Calculated properties

Compound & Symmetry & System & Theory & Result & experiment \\
\hline
Y6Ga2CN & P4/mmm & 2 + 2 superlattice & GGA-PBEsol & electronic density of states near the Fermi level (within about 0.4 eV) 0.338 states/eV per atom & - \\
TaWAs2 & P21/c & 2 + 2 superlattice & r²SCAN & electronic density of states near the Fermi level (within about 0.4 eV) 0.385 states/eV per atom & - \\
HfTiI$_5$Br & Cm, no. 8 & 1 + 1 superlattice & rev-vdW-DF2 & electronic density of states near the Fermi level (within about 0.4 eV) 0.498 states/eV per atom & - \\
IrGe & P63/mmc & - & WC & electronic density of states near the Fermi level (within about 0.4 eV) 0.363 states/eV per atom & - \\
A15 trichromium silicide & - & - & r²SCAN & electronic density of states near the Fermi level (within about 0.4 eV) 0.647 states/eV per atom & - \\
orthorhombic nickel monosilicide & Pnma, no. 62 & - & GGA-PBEsol & electronic density of states near the Fermi level (within about 0.4 eV) 0.270 states/eV per atom & - \\
MnB & I41/amd & - & GGA-PBEsol & electronic density of states near the Fermi level (within about 0.4 eV) 0.748 states/eV per atom; near-E$_F$ spin polarization 26.47 %; largest on-site spin moment 1.485 μ_B & - \\
CaCoRuSiGe & P4mm, no. 99 & 1 + 1 superlattice & SCAN & electronic density of states near the Fermi level (within about 0.4 eV) 0.603 states/eV per atom & - \\
Ti$_6$MoFe & Pm$\bar{3}$, no. 200 & - & v2-sregTM & electronic density of states near the Fermi level (within about 0.4 eV) 1.710 states/eV per atom & - \\
B19 TiAu & Pmma, no. 51 & - & HSE & electronic density of states near the Fermi level (within about 0.4 eV) 0.531 states/eV per atom; near-E$_F$ spin polarization -5.17 %; largest on-site spin moment 1.126 μ_B & ordered moment 0.15 μB (orthorhombic Pmma, for Ti, neutron diffraction) \\
Mg$_2$La$_3$Sn & Cmmm, no. 65 & - & SOGGA & electronic density of states near the Fermi level (within about 0.4 eV) 0.924 states/eV per atom & - \\
MgY$_3$C & Pm$\bar{3}$m, no. 221 & - & r²SCAN & electronic density of states near the Fermi level (within about 0.4 eV) 0.911 states/eV per atom & - \\
PbSeS & P4/mbm, no. 127 & 1 + 1 superlattice & vdW-DF2 & electronic density of states near the Fermi level (within about 0.4 eV) 0.057 states/eV per atom & - \\
CrMoGe2O4 & R-3m & 1 + 1 superlattice & BEEF-vdW & electronic density of states near the Fermi level (within about 0.4 eV) 0.299 states/eV per atom; near-E$_F$ spin polarization 14.53 %; largest on-site spin moment 2.783 μ_B & - \\
Mg$_2$Pt$_2$AlGa & P$\bar{3}$m1, no. 164 & 2 + 2 superlattice & LDA & electronic density of states near the Fermi level (within about 0.4 eV) 0.315 states/eV per atom & - \\
ScNi & Pm$\bar{3}$m, no. 221 & - & WC+SOC & electronic density of states near the Fermi level (within about 0.4 eV) 0.699 states/eV per atom & - \\
Ta$_2$Ni$_3$ & P4/nmm, no. 129 & - & r²SCAN & electronic density of states near the Fermi level (within about 0.4 eV) 0.465 states/eV per atom & - \\
Nd$_2$InAl & P4/mmm, no. 123 & - & LDA & electronic density of states near the Fermi level (within about 0.4 eV) 4.366 states/eV per atom; near-E$_F$ spin polarization 82.71 %; largest on-site spin moment 3.333 μ_B & - \\
WNiRh & C2/m, no. 12 & 2 + 2 superlattice & GGA-PBEsol & electronic density of states near the Fermi level (within about 0.4 eV) 0.695 states/eV per atom & - \\
HfTiWAl2Ga & Cm & 1 + 1 superlattice & rMS-RPBEl & electronic density of states near the Fermi level (within about 0.4 eV) 0.633 states/eV per atom & - \\
MnMoIr$_6$ & P$\bar{6}$m2, no. 187 & 1 + 1 superlattice & MS2 & electronic density of states near the Fermi level (within about 0.4 eV) 0.763 states/eV per atom; near-E$_F$ spin polarization 39.56 %; largest on-site spin moment 3.220 μ_B & - \\
HfTaO4 & P2/m & - & LDA & electronic density of states near the Fermi level (within about 0.4 eV) 0.617 states/eV per atom & - \\
CoAgPtNiAl$_4$ & Pmmm, no. 47 & 1 + 1 superlattice & GGA-PBEsol & electronic density of states near the Fermi level (within about 0.4 eV) 0.437 states/eV per atom; near-E$_F$ spin polarization -6.23 %; largest on-site spin moment 0.348 μ_B; G$_H$ 54.52 GPa; E$_{Hill}$ 147.4 GPa; Poisson's ratio from the Hill-averaged bulk and shear moduli 0.351 & - \\
VPdAu & Pmmm, no. 47 & 1 + 1 superlattice & HSE & electronic density of states near the Fermi level (within about 0.4 eV) 0.452 states/eV per atom & - \\